Calculated properties

DFT-PBE gives a F substitutional on N (F_N) (next to 6 Zr) in Zr2NbN3 in #164 (1 out of 12) an electronic DOS in a window of about ±0.4 eV centered on the Fermi energy of 0.374 states/eV per atom.

DFT-PBEsol predicts that Ta6NbC7 in R-3m has an electronic DOS in a window of about ±0.4 eV centered on the Fermi energy of 0.314 states/eV per atom.

r2SCAN+rVV10 gives La2Co3 in Cmce an electronic DOS in a window of about ±0.4 eV centered on the Fermi energy of 0.757 states/eV per atom, a spin polarisation in the vicinity of the Fermi level of -10.85 % and a maximum spin magnetic moment on a single atom of 1.536 Bohr magnetons. Experimentally, it has an ordered moment of 0.35 μB (powder, for Co, neutron diffraction).

DFT-r2SCAN predicts that a Se substitutional on N (Se_N) (next to 4 Hf and 2 Nb) in Hf3NbN4 in #221 (with 12.5% selenium) has an electronic DOS in a window of about ±0.4 eV centered on the Fermi energy of 0.413 states/eV per atom.